| crystal | symmetry | functional | net moment [μB/atom] | expt. |
|---|---|---|---|---|
| LiTl2Pu3O12 | No. 166 | DFT-r2SCAN | 0.1 | - |
| alpha-cobalt metavanadate | No. 12 | r2SCAN+U | 0.0 | saturation moment per atom 0.5 μB (powder, in a saturating field, 2 K, SQUID-VSM) |
| Ti3FeNi2 | No. 123 | DFT-r2SCAN | 0.1 | - |
| CaCu3V4O12 | No. 148 | r2SCAN+U | 0.1 | - |
| Ba8PdZn2 | No. 12 | DFT-r2SCAN | 0.0 | - |
| Co2RuGa3 | No. 123 | DFT-r2SCAN | 0.0 | - |
| MoCrP2 | No. 194 | DFT-r2SCAN | 0.0 | - |
| Mg6FeO8 | No. 225 | r2SCAN+U | 0.0 | - |
| CaNpF6 | No. 225 | r2SCAN+U | 0.4 | - |
| CuCo3(PO4)4 | No. 6 | r2SCAN+U | 0.0 | - |
| FeGa2Se2S2 | No. 5 | DFT-r2SCAN | 0.0 | - |
| RbNp2F11 | No. 72 | DFT-r2SCAN | 0.0 | - |
| CeSbTe | P4/nmm | r2SCAN+rVV10 | 0.0 | - |
| Mn2Si | No. 71 | DFT-r2SCAN | 0.0 | - |
| MnZnGe | No. 139 | DFT-r2SCAN | 0.0 | - |
| Li2Ac3Tl4 | C2/m | DFT-r2SCAN | 0.1 | - |
| CeSc2Br6 | C2/m | r2SCAN+rVV10 | 0.0 | - |
| SrW4O12 | No. 229 | r2SCAN+U | 0.0 | - |
| Y3Co2Si4 | C2/m | DFT-r2SCAN | 0.0 | - |
| V2MnCo9 | No. 123 | DFT-r2SCAN | 1.1 | - |
| Sc3PdSi2 | No. 62 | DFT-r2SCAN | 0.1 | - |
| C14H8Cl2CuO4 | No. 14 | r2SCAN+rVV10 | 0.0 | - |
| MgNi6Sn | No. 187 | DFT-r2SCAN | 0.0 | - |
| K2Ni2NpS4 | No. 12 | DFT-r2SCAN | 0.0 | - |